Calculated properties

Crystal & Symmetry & System & Method & Volume [Å³ per atom] & measured \\
\hline
zincblende InN & - & - & BLYP & 17.2 & InN (P63mc): volume = 15.39 Å³/atom (diffraction) \\
altaite (PbTe) & - & - & PBE & 35.6 & volume = 33.90 Å³/atom (diffraction) \\
MnCoGe & No. 194 & -2% biaxial strain in the (0001) plane & PET-OMat-S (machine-learned potential) & 12.0 & - \\
ordered Si$_{0.25}$Ge$_{0.75}$O$_2$ & No. 156 & - & SevenNet-l3i5 (machine-learned potential) & 20.2 & - \\
In$_3$Pb & No. 65 & - & optB86b-vdW & 27.7 & - \\
PdPtGeSi & No. 6 & at 10 GPa & PET-OMat-S (machine-learned potential) & 15.1 & - \\
HfTa3Si8 & Amm2 & - & r2SCAN & 15.2 & - \\
ordered CuIn$_{0.5}$Al$_{0.5}$O$_2$ & No. 164 & - & rSCAN & 11.8 & - \\
Ru$_4$Cu$_3$Al$_3$ & No. 12 & +3% biaxial strain in the (001) plane & r2SCAN & 13.2 & - \\
zinc-blende CuCl & F-43m & -1% uniaxial strain along [001] & MACE-MPA-0 (machine-learned potential) & 20.0 & unstrained CuCl (F-43m): volume = 19.90 Å³/atom (diffraction) \\
Tm$_2$NiS$_4$ & No. 227 & - & PBE & 22.2 & - \\
ordered Ga$_{0.5}$Al$_{0.5}$As$_{0.5}$Sb$_{0.5}$ & No. 25 & +2% uniaxial strain along [100] & MACE-MPA-0 (machine-learned potential) & 26.8 & - \\
ordered In$_{0.5}$Al$_{0.25}$Ga$_{0.25}$N & No. 8 & -0.5% biaxial strain in the (100) plane & PBEsol & 13.0 & - \\
GeSi$_2$ & No. 15 & - & PBE & 21.5 & - \\
BiNbTe4 & P21/m & at p = 3 GPa & r2SCAN+D3(BJ) & 27.9 & - \\
CdSb & No. 61 & -1% biaxial strain in the (010) plane & PBE & 29.9 & unstrained CdSb (Pbca): volume = 28.46 Å³/atom (diffraction) \\
half-Heusler TiCoSb & F-43m & -2.4% uniaxial strain along [110] & PET-MAD-S 1.6+D3(BJ) (machine-learned potential) & 16.2 & - \\
1T-IrTe$_2$ & - & - & PET-OMat-S (machine-learned potential) & 25.3 & IrTe2 (C2): volume = 23.77 Å³/atom (100 K, diffraction) \\
B2 CoAl & Pm-3m & - & PBEsol & 11.2 & - \\
SnCdO2 & P4mm & - & optB86b-vdW+U & 17.1 & - \\
Cd$_2$SiO$_4$ & No. 55 & - & MACE-MPA-0 (machine-learned potential) & 11.2 & - \\
TaVO$_5$ & No. 62 & -1.2% biaxial strain in the (001) plane & PBEsol & 16.4 & unstrained TaVO5 (Pnma): volume = 16.19 Å³/atom (diffraction) \\
MgCoGeO$_4$ & No. 74 & +1% biaxial strain in the (010) plane & MACE-MPA-0 (machine-learned potential) & 10.9 & - \\
CoFeF4 & Cmmm & - & PBE & 12.3 & - \\
GeSSe & C2 & - & LDA & 20.0 & - \\
PbCdSe$_2$ & No. 8 & - & PBEsol & 31.3 & - \\
inverse perovskite Ca$_3$SnO & - & -1.5% biaxial strain in the (001) plane & MACE-MPA-0+D3(BJ) (machine-learned potential) & 21.8 & unstrained Ca3SnO (Pm-3m): volume = 22.59 Å³/atom (diffraction) \\
AlBNAs & No. 160 & - & PBEsol & 12.4 & - \\
rock-salt ZrC & Fm-3m & - & r2SCAN & 13.1 & volume = 12.98 Å³/atom (298 K, diffraction) \\
MgTe & F-43m & - & PBE & 34.4 & MgTe (P63mc): volume = 32.42 Å³/atom (diffraction) \\
C15 CaAl$_2$ & - & at 1.5 GPa & PBEsol & 20.4 & CaAl2 (Fd-3m) at ambient pressure: volume = 21.49 Å³/atom (diffraction) \\
Hf$_2$CN & No. 123 & - & PBEsol & 11.8 & - \\